According to r²SCAN, ZnIn2Te4 (I-4) has an E_form of -0.51 eV atom⁻¹.
In experiments on Ba2ZnWO6 (Fm-3m), a = 8.118 Å (diffraction). According to SCAN, Ba₂ZnWO₆ (Fm3̄m) has a lattice parameter a of 8.110 Å.
In the lab, CuBr (F-43m) shows a static permittivity of 8 (zincblende, 298 K). At the HSEsol level, gamma-CuBr shows a static relative permittivity of 6.2.
At the revPBE+D3 level, GdFeO₃ perovskite (remark: of the electrons alone, at long wavelengths) shows an index of refraction (n) of 3.33 and an optical anisotropy Δn of 0.162.
As measured, ZnSc2S4 (Fd-3m) has a band gap of 2.1 eV (spinel). According to PBE0, ZnSc2S4 (Fd-3m) has a calculated smallest direct band-gap energy Eg,dir of 2.26 eV.
Experiment gives CaB6 (Pm-3m) a band gap of 1.0 eV. According to HSE06+D3, CaB6 (Pm-3m) has a calculated smallest direct band-gap energy Eg,dir of 0.33 eV.
At the PET-MAD (a learned potential that was trained on r2SCAN), at its own relaxed structure and not DFT's level, AuCu3-type LuPt₃ shows an E_form of -1.13 eV atom⁻¹.
Experiment gives ZnWO4 (P2/c) a static permittivity of 16.6. According to B3LYP, wolframite-type ZnWO₄ has a static relative permittivity of 19.4.
As measured, NaNO2 (Imm2) has a = 3.518, b = 5.382, c = 5.535 Å (120 K, on the paper's own axes). At the PBE+D3 level, ferroelectric NaNO₂ shows a lattice parameter a of 3.537 Å, a lattice parameter b of 5.437 Å and a lattice parameter c of 5.546 Å.
Experimentally, CuInSe2 (I-42d) has a bulk modulus of 75 GPa. At the optB86b-vdW level, alpha-CuInSe₂ shows a bulk modulus K of 58 GPa.
At the AM05 level, Ti₃GeC₂ MAX phase (remark: the same as without the splitting, since it is a metal in AM05) shows a top Γ-point phonon frequency ν_max with the long-range dipole-dipole (LO-TO) correction of 681 cm^-1.
At the GGA-PBEsol level, Heusler Rh2MnGe (Fm-3m) shows an E_form of -0.41 eV atom⁻¹.
According to GGA-PBE, otavite (CdCO₃) (R3̄c) has an elastic constant C33 of 93.8 GPa, an elastic constant C44 of 29.0 GPa and an elastic constant C66 of 39.8 GPa.
Experiment gives KY(TeO3)2 (Pnma) a = 13.563, b = 5.991, c = 8.56 Å (298 K, diffraction, on the paper's own axes). According to PBE+D3, KY(TeO₃)₂ (Pnma) has a lattice parameter a of 13.470 Å, a lattice parameter b of 6.054 Å and a lattice parameter c of 8.522 Å.
According to PBE0, chalcopyrite AgGaS₂ (I4̄2d) (remark: the highest polar mode's) has a νTO(Γ) of 363 cm^-1.
As measured, Co2SiO4 (Pnma) has an ordered moment of 3.9 μB (for Co, 4.2 K, Co1 (4a) site, neutron diffraction). According to r2SCANh, alpha-Co₂SiO₄ has a spin magnetic moment of Co of 2.62 μB.
According to r2SCAN, corrected for spin-orbit coupling, cubic vacancy-ordered double perovskite Rb₂TeI₆ has an E_form of -0.87 eV atom⁻¹.
When Tm2S3 (Ia-3) is measured, the volume is 24.35 Å³/atom (diffraction). At the vdW-DF2 level, bixbyite-type Tm₂S₃ shows a mean atomic volume of 26.1 Å³/atom.
According to LAK, Tb₃Fe₅O₁₂ garnet (remark: 4f levels left out) has a calculated smallest direct band-gap energy Eg,dir of 2.06 eV.
Experimentally, PbCl2 (Pnma) has a band gap of 4.88 eV (orthorhombic, 298 K). According to HSE, cotunnite (PbCl₂) (Pnma) (cell and ions relaxed in r2SCAN+rVV10) has a calculated bandgap energy of 4.82 eV.
At the GGA-PBE level, Ni2Mo3O8 (P63mc) (remark: in its own antiferromagnetic order) shows a net spin moment of 0.00 μ_B/atom.
According to BLYP, kieserite-type FeSO₄·H₂O has an elastic constant C33 of 58.2 GPa, an elastic constant C44 of 20.7 GPa and an elastic constant C66 of 30.2 GPa.
In the lab, NiAl (Pm-3m) shows a = 2.887 Å (B2). According to LAK, B2 NiAl (Pm3̄m) has a lattice parameter a of 2.892 Å.
Experimentally, ZnSiAs2 (I-42d) has a = 5.61, c = 10.88 Å (chalcopyrite, 298 K). At the BLYP level, chalcopyrite ZnSiAs₂ (I4̄2d) shows a lattice parameter a of 5.772 Å and a lattice parameter c of 11.256 Å.